Calculations on cubic CrAg3Se4 in P-43m with HSE06 yield a calculated E_gap of 0.00 eV. Calculations on CrNiPd6 in P4/mmm with HSE06 (remark: not the ground state) yield a calculated E_gap of 0.00 eV. With RS-DDH, we obtain for orthorhombic mercuric chloride in Pnma (biaxially strained by +4.5% in the (100) plane) a calculated E_gap of 5.71 eV. In the lab, unstrained HgCl2 (Pnma) shows a band gap of 4.4 eV. Calculations on tetragonal Zr4NiGa in P4/mcc (6 GPa) with PBEsol+DMFT yield a calculated E_gap of 0.00 eV. With r2SCAN, we obtain for orthorhombic BaLi4Se3 in Cmcm a calculated E_gap of 2.96 eV. With r2SCAN, we obtain for monoclinic MgPbSn2Se4 in P2/m (+5.4% [100]/[010] shear strain) a calculated E_gap of 0.00 eV. With r2SCAN, we obtain for rhombohedral MnAgF6 in R-3 a calculated E_gap of 0.00 eV. With HSE06, we obtain for orthorhombic CuAgAl2Te4 in Aem2 a calculated E_gap of 0.98 eV. With r2SCAN+SOC, we obtain for Hg2CdTe3 in I4/mmm a calculated E_gap of 0.00 eV. With rVV10, we obtain for triclinic C7H7IN2Se in P-1 (2 GPa) a calculated E_gap of 2.43 eV. With r2SCAN+D3(BJ), we obtain for monoclinic C4H4N6S5 in P2_1/c a calculated E_gap of 1.19 eV. Calculations on hexagonal strontium oxide in P6_3/mmc with r2SCAN yield a calculated E_gap of 3.00 eV. When SrO (Fm-3m) is measured, the band gap is 5.8 eV. Calculations on triclinic Cs2AlInC4O12 in P-1 with DD-r2SCANH yield a calculated E_gap of 8.02 eV. With mBJ, we obtain for CsSrBi in P4/nmm (at 1 GPa) a calculated E_gap of 1.82 eV. With HSE06, we obtain for triclinic K2Sn4SeS7 in P1 (biaxially strained by +2% in the (010) plane) a calculated E_gap of 2.55 eV. With HSE06, we obtain for monoclinic AgAlSe2O8 in C2/m (4 GPa) a calculated E_gap of 3.91 eV. With PBEsol, we obtain for orthorhombic Au12Pb3Sb in Fmm2 a calculated E_gap of 0.00 eV. With GW (G0W0@PBEsol), we obtain for brannerite-type zinc metavanadate a calculated E_gap of 3.86 eV. As measured, ZnV2O6 (C2/m) has a band gap of 2.09 eV (powder, diffuse reflectance). With HSE06, we obtain for hexagonal CsPo in P6_3/mmc a calculated E_gap of 0.00 eV. With optB86b-vdW, we obtain for orthorhombic W3MoS8 in Imm2 a calculated E_gap of 0.95 eV. Measurements on Mo0.25W0.75S2 (alloy, P63/mmc) find an optical gap of 1.9 eV (1 layer, reflectance contrast at room temperature). With r2SCAN, we obtain for hexagonal NbAl2 in P6_422 (in the WAl2 lattice) a calculated E_gap of 0.00 eV. Calculations on tetragonal yttrium tantalate in P-4m2 (5 GPa) with HSE06@PBE yield a calculated E_gap of 4.37 eV. In the lab, YTaO4 (phase not stated) at ambient pressure shows an optical gap of 5.0 eV (luminescence excitation spectrum). Calculations on tetragonal BeCaO2 in I-42d (biaxially strained by +1% in the (001) plane) with PBEsol yield a calculated E_gap of 4.70 eV. Calculations on monoclinic As2TeSeBr2 in Pm (Pm configuration, 62% heteroatomic pairs) with r2SCAN+D3(BJ) yield a calculated E_gap of 1.00 eV. Calculations on rhombohedral Si9C7 in R3m (0.5 GPa) with vdW-DF2 yield a calculated E_gap of 0.00 eV. Calculations on orthorhombic Ti2N2S in Cmc2_1 (uniaxially strained by -1% along [001]) with GW (G0W0@r2SCAN) (remark: doubtful: the step to a band edge, which was taken from another method's bands, may not hold here) yield a calculated E_gap of 2.67 eV. With QSGW, we obtain for rutile SnO2 in P42/mnm a calculated E_gap of 4.08 eV. Experiment gives it a band gap of 3.6 eV (n-type). Calculations on tetragonal TaMoN in P4/nmm with LAK yield a calculated E_gap of 0.00 eV. Calculations on tetragonal Ga2SiSe in I-42d (+1.5% [100]/[001] shear strain) with HSE06 yield a calculated E_gap of 1.73 eV. Calculations on trigonal Al3B3Sb4As2 in P3m1 with LDA yield a calculated E_gap of 0.00 eV. With HSE06, we obtain for monoclinic AuSn4InSb4 in P2 (uniaxially strained by -0.5% along [001]) a calculated E_gap of 0.00 eV. Calculations on tetragonal Nb3Pt2 in I4/mmm with HSE06 yield a calculated E_gap of 0.00 eV.